* MgGa in C2/m: BEEF-vdW volume 19.9 Å³ per atom [experimental value: MgGa (I41/a): volume = 19.16 Å³/atom (diffraction)]